monoclinic C2H9Ag2N2S3Sb in Pc, No. 7 / r2SCAN and r2SCAN+rVV10 / ε∞ 4.79 / ε_ion 3.00 / refractive index 2.19 / double refraction 0.348 / R (below Eg) 0.139 / high-frequency polarizability α∞ 31.2 Å³ per formula unit
Y6MoO12 in R-3, Mo 3d5/2 core level / DFT-HSE06 / core-level binding energy referenced to the VBM 229.48 eV
cubic Pr3Sb5O12 in I-43m, No. 217 / DFT-r2SCAN / average vibrational frequency of the praseodymium atoms 141 cm^-1 / average vibrational frequency of the antimony atoms 163 cm^-1 / average vibrational frequency of the oxygen atoms 392 cm^-1
trigonal Al4Cr2O9 in P-3c1, No. 165, at 300 K / r2SCAN+U / median phonon mean free path for heat conduction 84 nm / median phonon group velocity (heat-carrying modes) 5.6 km s⁻¹ / median lifetime of the phonons responsible for heat conduction 14 ps
tetragonal LiYF4, at 600 K / DFT-r2SCAN / median phonon mean free path for heat conduction 13 nm / median phonon group velocity (heat-carrying modes) 2.8 km s⁻¹ / median lifetime of the phonons responsible for heat conduction 3.9 ps
rhombohedral Li2Ta4O11 in R-3c, No. 167 / DFT-r2SCAN / electron Fröhlich coupling constant 3.24 / e⁻ polaron binding energy 264 meV / m*_pol (electron) 3.1 m_e / ⟨ħω_LO⟩ 78 meV
tetragonal Al2SnTe in I-42d, No. 122 / DFT-r2SCAN (remark: signs depend on the cell's orientation) / second-order non-linear optical coefficient d14 -104 pm/V
monoclinic Ba2V2O7 in C2/m, No. 12, conduction electrons / HSE06 with spin–orbit coupling / thermoelectric power (TEP) at 600 K with doping of 1e+18 per cubic centimetre -777 μV K⁻¹ / thermoelectric power (TEP) at 600 K with doping of 1e+19 per cubic centimetre -579 μV K⁻¹ / thermoelectric power (TEP) at 600 K with doping of 1e+20 per cubic centimetre -381 μV K⁻¹ / thermoelectric power (TEP) at 600 K with doping of 1e+21 per cubic centimetre -187 μV K⁻¹
YRu4Sn6 in I-42m / DFT-r2SCAN / pressure shift rate of the highest-frequency vibrational mode 4.2 cm-1/GPa / mode Grüneisen parameter of the highest-frequency phonon 2.10 / minimum mode Grüneisen parameter γ_min (ω ≥ 50 cm-1) 0.9 / bulk modulus B 131 GPa
orthorhombic NiCr2O4 in Ima2, No. 46 / r2SCAN+U / Ni RMS displacement per axis at 0 K 0.040 angstrom / Cr RMS displacement per axis at 0 K 0.036 angstrom / O RMS displacement per axis at 0 K 0.050 angstrom
monoclinic BaPtV2O8 in C2/m, No. 12 / DFT-r2SCAN (remark: has imaginary modes) / most negative phonon frequency -39 cm^-1 / max. phonon frequency 988 cm^-1
BaPr2PdO5 in P4/mbm, at 600 K / DFT-r2SCAN / median phonon mean free path for heat conduction 2.2 nm / median phonon group velocity (heat-carrying modes) 2.3 km s⁻¹ / median lifetime of the phonons responsible for heat conduction 1.5 ps
trigonal Cd2TeS in P3m1, No. 156 / r2SCAN+rVV10 and r2SCAN / highest longitudinal piezoelectric constant e 0.38 C/m2 / piezoelectric coefficient d33 maximized over crystal orientation 8.8 pC/N / largest shear piezoelectric modulus d 16.4 pC/N / unsigned hydrostatic piezo coefficient dh 0.9 pC/N / largest longitudinal open-circuit electric field per unit uniaxial stress 95.7 mV m/N / largest squared electromechanical coupling coefficient for thickness vibration 1.9 %
chalcopyrite MgSnP2, at 600 K / DFT-r2SCAN / lattice thermal conductivity (kL) 8.7 W m-1 K-1 / lattice thermal conductivity κl in the absence of isotopic disorder 8.9 W m-1 K-1 / phonon thermal conductivity κph in grains of size 100 nm 4.2 W m-1 K-1 / lattice thermal diffusivity αL 5.5 mm²/s / CV/V 1.60 MJ/(m³ K) / mode-heat-capacity-weighted average anharmonic linewidth as a percentage of frequency 1.7
tetragonal CuAl5Se8 in P-42m, No. 111 / DFT-r2SCAN / Cu RMS displacement per axis at 298 K 0.136 angstrom / Al RMS displacement per axis at 298 K 0.098 angstrom / Se RMS displacement per axis at 298 K 0.099 angstrom
monoclinic GaAl7N8 in Cm, No. 8, positive charge carriers (holes) / r2SCAN with spin–orbit coupling / (S²σ/τ)_max at T = 300 K subject to abs(S) ≥ 100 μV/K 7.0 ×10¹⁰ W/(m K² s)
monoclinic La2AuP2O in C2/m, No. 12 / HSE06 with spin–orbit coupling / Seebeck coefficient at zero doping and T = 300 K -99 μV K⁻¹ / Seebeck coefficient at zero doping and T = 600 K -46 μV K⁻¹ / Seebeck coefficient at zero doping and T = 900 K -25 μV K⁻¹
tetragonal Na5Sm4Si4O16F in I-4, No. 82 / DFT-r2SCAN (remark: 4f levels left out) / energy above the ground-state hull 0.0 meV per atom / density 4.85 g/cm³
orthorhombic CsErZnTe3 in Cmcm, No. 63, at 300 K / r2SCAN+rVV10 / κ-weighted median phonon group velocity for transport along the least conductive direction 0.72 km s⁻¹ / κ-weighted median phonon lifetime for transport along the least conductive direction 15 ps
hexagonal BaYSi4N7 in P63mc, No. 186 / DFT-r2SCAN / ε∞ 4.88 / ε_ion 7.54 / refractive index 2.21 / double refraction 0.001 / R (below Eg) 0.142 / high-frequency polarizability α∞ 21.1 Å³ per formula unit
skutterudite SrPt4Ge12 / DFT-r2SCAN / phonon cutoff energy 28 meV
NbO2 in C2, at 300 K / DFT-r2SCAN / phonon frequency below which 50% of the heat is carried 63 cm^-1 / phonon frequency below which 90% of the heat is carried 213 cm^-1
monoclinic Ge3F8 in P21/c, No. 14, conduction electrons / HSE06 with spin–orbit coupling / thermoelectric power (TEP) at 600 K with doping of 1e+18 per cubic centimetre -691 μV K⁻¹ / thermoelectric power (TEP) at 600 K with doping of 1e+19 per cubic centimetre -493 μV K⁻¹ / thermoelectric power (TEP) at 600 K with doping of 1e+20 per cubic centimetre -297 μV K⁻¹ / thermoelectric power (TEP) at 600 K with doping of 1e+21 per cubic centimetre -113 μV K⁻¹
anti-Ruddlesden-Popper Ca4Sb2O in I4/mmm / r2SCAN+rVV10 and r2SCAN / electron Fröhlich coupling constant 1.01 / e⁻ polaron binding energy 29 meV / m*_pol (electron) 0.30 m_e / hole–LO-phonon Fröhlich coupling αh 1.16 / stabilisation energy of the hole polaron 33 meV / polaronic hole mass 0.48 m_e
monoclinic MgGeSe3 in P21/m, No. 11 / r2SCAN+rVV10 (remark: has imaginary modes; without LO-TO splitting) / highest phonon wavenumber at q = 0 (without LO–TO splitting) 332 cm^-1
orthorhombic YAgZrS4 in Imma, No. 74 / DFT-r2SCAN / ⟨ħω_LO⟩ 35 meV
TiAl3-type Pd3In in I4/mmm, No. 139 / DFT-r2SCAN / phonon energy at which the cumulative resistivity at 77 K reaches 50% of its total 13 meV
tetragonal SrLa2Ta2N6 in I4/mmm, No. 139, positive charge carriers (holes) / r2SCAN with spin–orbit coupling (remark: The undoped crystal's own electrons and holes change the coefficient by 10 μV/K or more up to 10¹⁹ per cm³ at 600 K and up to 10²⁰ at 900 K, and the second set's often at heavier doping and lower temperature too. Those values, of which some even have their sign reversed, hang on the gap, and on giving electrons and holes the same relaxation time. r2SCAN usually makes a gap too narrow. HSE06 gives these bands a gap of 0.85 eV) / thermoelectric power (TEP) at 900 K with doping of 1e+18 per cubic centimetre -113 μV K⁻¹ / thermoelectric power (TEP) at 900 K with doping of 1e+19 per cubic centimetre -45 μV K⁻¹ / thermoelectric power (TEP) at 900 K with doping of 1e+20 per cubic centimetre 220 μV K⁻¹ / thermoelectric power (TEP) at 900 K with doping of 1e+21 per cubic centimetre 101 μV K⁻¹
orthorhombic ZnTa2O6 / DFT-r2SCAN / average volume per atom 11.3 A^3/atom [experiment: volume = 11.32 Å³/atom (diffraction)]
Sr2Sn in Pnma / r2SCAN with spin–orbit coupling (remark: The undoped crystal's own electrons and holes change the coefficient by 10 μV/K or more up to 10¹⁸ per cm³ at 600 K and up to 10¹⁹ at 900 K, and the second set's often at heavier doping and lower temperature too. Those values, of which some even have their sign reversed, hang on the gap, and on giving electrons and holes the same relaxation time. r2SCAN usually makes a gap too narrow. HSE06 gives these bands a gap of 0.57 eV) / undoped a-axis Seebeck coefficient at 300 K 527 μV K⁻¹ / undoped a-axis Seebeck coefficient at 600 K 208 μV K⁻¹ / undoped a-axis Seebeck coefficient at 900 K 38 μV K⁻¹ / thermoelectric power of the undoped crystal parallel to the b axis at 300 K -831 μV K⁻¹ / thermoelectric power of the undoped crystal parallel to the b axis at 600 K -463 μV K⁻¹ / thermoelectric power of the undoped crystal parallel to the b axis at 900 K -336 μV K⁻¹
Tc2P3 in C2/m, holes / r2SCAN with spin–orbit coupling (remark: The undoped crystal's own electrons and holes change the coefficient by 10 μV/K or more up to 10²¹ per cm³ at 300 K, up to 10²¹ at 600 K and up to 10²¹ at 900 K, and the second set's often at heavier doping and lower temperature too. Those values hang on the overlap, and on giving electrons and holes the same relaxation time. r2SCAN can close a real gap. HSE06 gives these bands no gap) / thermoelectric power (TEP) at 600 K with doping of 1e+18 per cubic centimetre 8 μV K⁻¹ / thermoelectric power (TEP) at 600 K with doping of 1e+19 per cubic centimetre 8 μV K⁻¹ / thermoelectric power (TEP) at 600 K with doping of 1e+20 per cubic centimetre 8 μV K⁻¹ / thermoelectric power (TEP) at 600 K with doping of 1e+21 per cubic centimetre 8 μV K⁻¹
cubic Mg5Pd10Si16 in F-43m, No. 216, positive charge carriers (holes) / HSE06 with spin–orbit coupling / thermoelectric power (TEP) at 600 K with doping of 1e+18 per cubic centimetre -59 μV K⁻¹ / thermoelectric power (TEP) at 600 K with doping of 1e+19 per cubic centimetre -58 μV K⁻¹ / thermoelectric power (TEP) at 600 K with doping of 1e+20 per cubic centimetre -56 μV K⁻¹ / thermoelectric power (TEP) at 600 K with doping of 1e+21 per cubic centimetre 4 μV K⁻¹